Computed values

C14H16Cl2N2O6 in P-1, no. 2, 8 GPa | r2SCAN+D3(BJ) | volume 7.3 Å³/atom; vs experiment: C14H16Cl2N2O6 (P-1) at ambient pressure: volume = 9.91 Å³/atom (180 K, diffraction)
α-Mg2C3 | revTPSS | calculated band gap 1.62 eV
MoNbS4 in Pmmn, no. 59 | LDA | energy of formation -1.27 eV/atom
HfNiPb in Pnma, no. 62 | PBEsol | density of states within about 0.4 eV of the Fermi level 0.583 states/eV per atom
Fe2Ni7 in P-62m | PBEsol | energy of formation 0.00 eV/atom
Zr2As2Te in Immm, no. 71 | HSE06 (remark: doubtful: it includes the strain energy of another functional's geometry) | energy of formation -0.98 eV/atom
TaWMo2Co12 in P-6m2 | PET-OMat-S (machine-learned potential) | bulk modulus 234 GPa
RbGeBiI6 in P312 | MS0 | hole mass (harmonic mean over directions) 7.794 m_e